DFT results

## wolframite-type GaTaO4 in P2/c, +0.5% uniaxial strain parallel to [100]
DFT-r2SCAN results
lowest optical phonon at the zone centre (negative if imaginary): 115.9 cm⁻¹
mean electronic relative permittivity: 4.625
long-wavelength refractive index (mean over directions): 2.151

## WTe3Se8 in R-3m, pressurized to 4 GPa
r2SCAN+rVV10 results
calculated band gap: 0.00 eV

## Ti2WAl5 in Pmmm
HSE12s results
density of states within about 0.2 eV of the Fermi level: 0.369 states/eV per atom

## InAu2Sb in R-3m, +2.4% uniaxial strain along [1-100]
DFT-PBEsol results
remark: without LO-TO splitting
highest zone-center phonon frequency: 133 cm-1

## Ca2CuNiGe2 in P-4m2
DFT-HSE06 results
density of states within about 0.2 eV of the Fermi level: 0.394 states/eV per atom
shear modulus (Hill average): 38.26 GPa
Young's modulus (Hill average): 95.00 GPa
elastic constant C11: 135.8 GPa
elastic constant C12: 20.18 GPa
elastic constant C13: 37.35 GPa

## CdPb3Se2STe in Cm
rev-vdW-DF2 results
volume: 32.4 Å³/atom

## In7Sn2 in P-31m
HSE12s results
remark: without LO-TO splitting
highest zone-center phonon frequency: 105 cm-1

## half-Heusler HfPtGe
DFT (LDA) results
mean electron effective mass: 1.00 m_e

## Sc2Se3 in R-3
DFT-PBEsol results
elastic constant C13: 31.58 GPa
elastic constant C33: 90.98 GPa
elastic constant C44: 32.98 GPa
Poisson's ratio (Hill average): 0.240
longitudinal speed of sound in a polycrystal: 4.561 km/s
transverse speed of sound in a polycrystal: 2.669 km/s

## HfAg2 in P6/mmm
DFT-HSE06 results
volume: 18.6 Å³/atom

## WCoPt in Imm2, +2% uniaxial strain parallel to [010]
DFT-r2SCAN results
remark: without LO-TO splitting
highest zone-center phonon frequency: 231 cm-1

## AgCu2InS4 in I-42m, with the lattice vectors of AgCu2GaS4
HSE12s results
density of states within about 0.2 eV of the Fermi level: 0.520 states/eV per atom

## ordered Cd0.5Zn0.5S0.75Te0.25 in R3m, biaxially strained by -3% in the (0001) plane, cell otherwise fixed
HISS+SOC results
calculated smallest direct gap: 0.420 eV
energy relative to the unstrained cell: 20.02 meV/atom
mean in-plane stress, positive in tension: -4.692 GPa

## MgIn2SeS2Te in P1
DFT-r2SCAN results
static dielectric constant: 9.0

## AsNS2F6 in C2/m, pressurized to 1 GPa
HISS results
calculated band gap: 3.53 eV

## ordered Mg0.2Hg0.8Se in R3m
DFT-r2SCAN results
lowest optical phonon at the zone centre (negative if imaginary): 17.09 cm⁻¹

## SrLu2S2H4 in I4/mmm, +0.5% uniaxial strain parallel to [100]
DFT-r2SCAN results
volume: 14.6 Å³/atom

## D022 NbAl3, -0.8% equibiaxial strain in (110)
r2SCAN+D3(BJ) results
volume: 15.3 Å³/atom

## Ba3CaTa2O9 in P-3m1
DFT-PBEsol results
remark: without LO-TO splitting
highest zone-center phonon frequency: 822 cm-1

## ordered Sr0.75Ca0.25NiC in I-42m
PET-OMat-S (machine-learned potential) results
volume: 17.6 Å³/atom

## BaAgSn in Imm2
DFT-PBEsol results
longitudinal speed of sound in a polycrystal: 3.281 km/s
transverse speed of sound in a polycrystal: 1.845 km/s
elastic Debye temperature: 199.8 K

## ordered Ta0.75Nb0.25Rh in I4/mmm
DFT-HSE06 results
formation energy: -0.60 eV/atom

## Al in Fm-3m, -2.4% uniaxial strain parallel to [111]
OFR2 results
remark: doubtful: the k-mesh, or the interpolation on it, may be too coarse
volume: 15.6 Å³/atom
experimental value: unstrained Al (Fm-3m): volume 16.60 Å³/atom (diffraction)

## Sc3Ir2Sn3 in P-62m
GAM results
density of states within about 0.2 eV of the Fermi level: 0.361 states/eV per atom

## Fe6ZnGe in P4/mmm, +0.8% equibiaxial strain in (001)
DFT (LDA) results
density of states within about 0.2 eV of the Fermi level: 0.654 states/eV per atom
spin polarisation near the Fermi level: -2.71 %
largest spin moment on one atom: 2.352 μB

## Ag2CuSiTe4 in I-42m, +2% uniaxial strain along [001]
r2SCAN+SOC results
volume: 28.8 Å³/atom

## YLiSTe in R-3m
HSE12 results
elastic constant C13: 32.87 GPa
elastic constant C33: 77.64 GPa
elastic constant C44: 27.49 GPa
Poisson's ratio (Hill average): 0.316
longitudinal speed of sound in a polycrystal: 4.267 km/s
transverse speed of sound in a polycrystal: 2.212 km/s

## MgTiRuIr in F-43m
PET-MAD-S 1.6 (machine-learned potential) results
volume: 14.5 Å³/atom

## CrB4 in Immm
DFT-r2SCAN results
lowest optical phonon at the zone centre (negative if imaginary): 382.2 cm⁻¹

## NaTaAs2 in I-42d
DFT-PBEsol results
remark: without LO-TO splitting
highest zone-center phonon frequency: 278 cm-1

## Zr4PdAu in Cmmm
DFT-HSE06 results
bulk modulus: 128 GPa

## PbGeTe4 in I422
DFT-r2SCAN results
density of states within about 0.4 eV of the Fermi level: 0.183 states/eV per atom
highest zone-centre vibration of the computed cell: 176.4 cm⁻¹